DFT results

| formula | symmetry | system | measured | functional | remark | result |
|---|---|---|---|---|---|---|
| Ta₇Cr₆ | R3̄m | - | - | r2SCAN | - | cell volume per atom 15.1 Å³/atom |
| Se (selenium) | C222₁ | -2% strain applied along the [010] axis | - | HSE12 | - | electron band mass 0.72 m_e |
| cubic trivanadium silicide | - | -0.5% strain applied along the [110] axis | unstrained V3Si (Pm-3n): volume = 13.24 Å³/atom (diffraction) | r2SCAN | - | cell volume per atom 12.8 Å³/atom |
| Hf₃Pb | Cmcm | keeping the Hf₃Sn lattice | - | HSE06 | - | calculated band gap 0.00 eV |
| RhNi₃Cu₄ | I4/mmm | - | - | PBEsol | - | cell volume per atom 11.3 Å³/atom |
| WTaMoRu₅ | Cm | - | - | r2SCAN | - | cell volume per atom 14.6 Å³/atom |
| Li2CdSnS4 | I-42m | - | - | PBEsol+D3(BJ) | without LO-TO splitting | highest optical phonon frequency at Γ 450 cm-1 |
| L21 CrCo₂Ge | - | -4.5% equibiaxial strain in (110) | - | PBEsol+DMFT | - | largest lasting magnetic moment of any d shell in the paramagnetic regime 2.399 μ_B; highest instantaneous on-site magnetic moment of the d electrons 2.908 μ_B |